First-principles data

Q: What does HSE give for TaZnSi2 (space group P4/mmm) (remark: doubtful)?
A: The mean carrier speed at the Fermi energy is 6.083 10⁵ m/s.

In experiments on SnO2 (rutile (cassiterite), P42/mnm) at ambient pressure, the highest zone-centre phonon is 773 cm⁻¹ (Raman).
Task: estimate the rVV10 result for SnO₂ (tin dioxide) (space group Ibam) (at 6 GPa) (remark: without LO-TO splitting).
Answer: highest-frequency Γ mode without LO–TO splitting 641 cm^-1

Q: What does RS-DDH give for ordered Ba₀.₈Ca₀.₂Te (space group I4/mmm) (in the Sr₄CaTe₅ lattice)?
A: The calculated smallest direct gap is 2.149 eV.

Task: estimate the SCAN+rVV10 result for CsKOsO4 (space group I-4).
Answer: ΔEf -1.47 eV per atom

Q: What does SevenNet-0 (machine-learned potential) give for Cu₅Ge (space group R32) (+0.8% isotropic strain within the (0001) plane)?
A: The softest optical mode frequency at q = 0 (negative if unstable) is 79.34 cm^-1.

Task: estimate the GGA-PBEsol result for In₂GaAlP₄ (space group Pm) (-1% axial strain in the [010] direction) (remark: without LO-TO splitting).
Answer: highest-frequency Γ mode without LO–TO splitting 419 cm^-1

Task: estimate the r2SCAN+rVV10 result for In4Sn2SeS (space group I-4).
Answer: mixing energy relative to In₂SnSe and In₂SnS in the I4̄2d structure 1.126 meV/atom

Q: What does PET-MAD-S 1.6+D3(BJ) (machine-learned potential) give for ZnAt2 (space group P42/nmc)?
A: The ΔEf is -0.67 eV per atom.

Q: What does GGA-PBEsol give for NaIrS₂ (space group P3m1)?
A: The softest optical mode frequency at q = 0 (negative if unstable) is 103.8 cm^-1.

Q: What does r²SCAN give for LiScIrAs (space group F4̄3m)?
A: The near-Fermi-level density of states (DOS, window half-width ≈ 0.2 eV) is 0.048 states/eV per atom.

Task: estimate the HSE result for Ga₂AlAsSe₃ (space group Cm).
Answer: mean nearest-neighbour (NN) distance of selenium for a coordination number of 2 2.412 angstrom

Q: What does r2SCAN+D4 give for hexagonal InGaO3 (space group P63/mmc) (remark: without LO-TO splitting)?
A: The highest-frequency Γ mode without LO–TO splitting is 681 cm^-1.

Task: estimate the GGA-PBEsol result for CuBi₂CrO₆ (space group C2/m) (remark: doubtful).
Answer: atomic volume 12.0 Å3/atom

Q: What does HSE06+D3(BJ) give for W₂SnS₃Se₃ (space group Cm) (remark: doubtful: it includes the strain energy of another functional's geometry)?
A: The ΔEf is -0.46 eV per atom.

Q: What does LDA give for Sr4Cd (space group Pm-3m)?
A: The atomic volume is 47.9 Å3/atom.

Task: estimate the OFR2 result for Ti₄Pt₄GeSi₃ (space group I4̄2m) (remark: doubtful).
Answer: electron band mass 0.58 mₑ

Experiment gives unstrained Mn3Ge (hexagonal, breathing kagome, P63/mmc) an ordered moment of 2.2 μB (for Mn, 10 K, polarized neutron diffraction).
Q: What does HSE give for hexagonal Mn₃Ge (space group P6₃/mmc) (-2.25% axial strain in the [0001] direction)?
A: The near-Fermi-level density of states (DOS, window half-width ≈ 0.2 eV) is 0.478 states/eV per atom, the spin polarisation near the Fermi level is -56.06 %, the maximum local spin moment is 4.247 μ_B, the strain-induced change in total energy is 2.774 meV/atom and the uniaxial stress σ (positive in tension) is -2.305 GPa.

Q: What does rev-vdW-DF2 give for Zr3C2 (space group P-3m1) (+1.5% biaxial strain in the (11-20) plane) (remark: without LO-TO splitting)?
A: The highest-frequency Γ mode without LO–TO splitting is 558 cm^-1.

Task: estimate the r²SCAN result for Ta₈AlGaGe₂ (space group P422) (-1.2% isotropic strain within the (001) plane).
Answer: atomic volume 16.6 Å3/atom

Task: estimate the HSE result for Au₃InSb₂ (space group I4/mmm).
Answer: near-Fermi-level density of states (DOS, window half-width ≈ 0.2 eV) 0.313 states/eV per atom

Task: estimate the PET-MAD-S 1.6 (machine-learned potential) result for Ag₂Ir₅ (space group I4/mmm) (remark: without LO-TO splitting).
Answer: highest-frequency Γ mode without LO–TO splitting 195 cm^-1

Task: estimate the SevenNet-l3i5 (machine-learned potential) result for NiCuAl₂ (space group P3m1).
Answer: elastic stiffness constant C44 46.13 GPa, Poisson's ratio νH in the Hill approximation 0.364, polycrystalline longitudinal elastic wave velocity vl 5.592 km/s, polycrystalline transverse sound velocity 2.584 km/s and θD from the mean sound velocity 364.1 K

Measurements on In0.25Ga0.75N (alloy, P63mc) find a band gap of 2.55 eV (film, 105 nm, 295 K, optical transmission).
Q: What does GGA-PBEsol give for ordered In₀.₂₅Ga₀.₇₅N (space group Amm2) (+1% isotropic strain within the (001) plane)?
A: The calculated smallest direct gap is 0.771 eV.

Q: What does TASK give for ordered AlAs₀.₇₅Sb₀.₂₅ (space group Pmm2) (at 3 GPa)?
A: The calculated E_gap is 1.65 eV.

Q: What does r2SCAN+D4 give for In2Se2BrI (space group Cm)?
A: The ΔEf is -0.83 eV per atom.

Experimentally, unstrained HfO2 (P21/c) has a volume of 11.53 Å³/atom (diffraction).
Task: estimate the PET-OMat-S (machine-learned potential) result for cotunnite hafnia (space group Pnma) (-3% axial strain in the [010] direction).
Answer: atomic volume 9.9 Å3/atom

Q: What does PET-OMat-S (machine-learned potential) give for Zn₅NiO₆ (space group C2/m) (strained +1.5% in shear between [100] and [010]) (remark: without LO-TO splitting)?
A: The highest-frequency Γ mode without LO–TO splitting is 487 cm^-1.

Q: What does mBJ give for CdZn₂S₂Te (space group P3m1)?
A: The electron band mass is 0.24 mₑ.

Q: What does GGA-PBEsol give for PdAu3 (space group I4/mmm)?
A: The electron-phonon resistivity at 300 K is 2.1 μΩ cm.

Q: What does BEEF-vdW give for KLaSn₂O₆ (space group Imm2)?
A: The atomic volume is 14.0 Å3/atom.

Experiment gives unstrained MgSe (rock salt, Fm-3m) a refractive index of 2.44 (at 589 nm).
Task: estimate the G0W0+BSE result for rock-salt magnesium selenide (-3% isotropic strain within the (001) plane).
Answer: index of refraction at 589 nm (excitons included) 2.735

Task: estimate the r²SCAN result for MgPb₂SnTe₃S (space group Pm).
Answer: density 6.431 g cm⁻³, average distance from each atom to its closest neighbor 2.854 angstrom, a 7.575 angstrom, length of lattice vector b 4.400 angstrom, c-axis length 7.822 angstrom and conventional unit cell angle β 105.6 deg